KCuO (space group Cmcm) by r²SCAN → cell volume per atom 21.3 Å³/atom [experimental value: KCuO (I-4m2): volume 19.82 Å³/atom (diffraction)]
LiAlTe2 (space group P3m1) by PET-OMat-S (machine-learned potential) → cell volume per atom 27.0 Å³/atom
CdGaAsSe (space group R3m) by HSE06 → calculated smallest direct gap 1.030 eV
NbRuZn (space group P63/mmc) by HISS+SOC → cell volume per atom 14.8 Å³/atom
Hf4AuGaN2 (space group P-6m2) by PET-MAD-S 1.6 (machine-learned potential) → E_form -1.18 eV per atom
ordered Cd0.5Zn0.5S (space group Pmn21) by HSE06 → lowest Γ-point phonon frequency excluding acoustic modes (imaginary reported as negative) 52.34 cm^-1
Ti2MoGe2Si4 (space group C222) by LDA → near-Fermi-level density of states (DOS, window half-width ≈ 0.2 eV) 0.308 states/eV per atom
CaAl2S4 (space group I422) by SG4 (remark: doubtful) → orientationally averaged effective hole mass (harmonic average) 1.086 m₀
TiAu4 (space group I4/m) by HISS → cell volume per atom 16.8 Å³/atom
SnClI (space group Pnma) by evGW0@PBEsol → calculated smallest direct gap 3.512 eV
MgPb2SnS4 (space group P2/m), uniaxial strain ε = -1.2% along [100] by GGA-PBEsol → cell volume per atom 23.1 Å³/atom
FrRbK2OI2 (space group I4mm) by r2SCAN+D3(BJ) → me* 0.34 m₀
Bi3SbGe2O10 (space group P1) by DD-PBE0 → calculated band gap 3.99 eV
MgZnSSe (space group Pmm2), 2 GPa by GGA-PBEsol → lowest Γ-point phonon frequency excluding acoustic modes (imaginary reported as negative) 67.77 cm^-1, Tr(κL)/3 at 300 K 12.86 W/m-K, lattice thermal conductivity (κxx + κyy + κzz)/3 at 300 K with one isotope per element 13.49 W/m-K
Fr4CuBr3 (space group Cmmm) by PET-MAD-S 1.6 (machine-learned potential) → E_form -1.33 eV per atom
MgScIrNi (space group F-43m) by LDA → near-Fermi-level density of states (DOS, window half-width ≈ 0.2 eV) 0.340 states/eV per atom, ⟨vF⟩ 4.316 10⁵ m/s